Computed values

crystal	space group	functional	volume [Å³ per atom]	experimental value
SnAu2K2S4	P-1	BLYP	37.2	volume = 26.85 Å³/atom (diffraction)
stannite-type copper cobalt tin sulfide	-	RPBE	20.5	volume = 19.63 Å³/atom (diffraction)
ferroelectric LiNbO3	R3c	r2SCANh	10.5	volume = 10.62 Å³/atom (293 K, diffraction)
orthorhombic CaZrO3	Pnma	BEEF-vdW	13.3	volume = 12.87 Å³/atom (diffraction)
rock-salt yttrium nitride	-	DFT-PBEsol	14.3	volume = 14.50 Å³/atom (diffraction)
stannite Cu2ZnGeSe4	I-42m	B3LYP	23.3	volume = 21.73 Å³/atom (diffraction)
V4AlS8	F-43m	optB88-vdW	17.6	-
ZrCuRbSe3	Cmcm	DFT (LDA)	23.5	-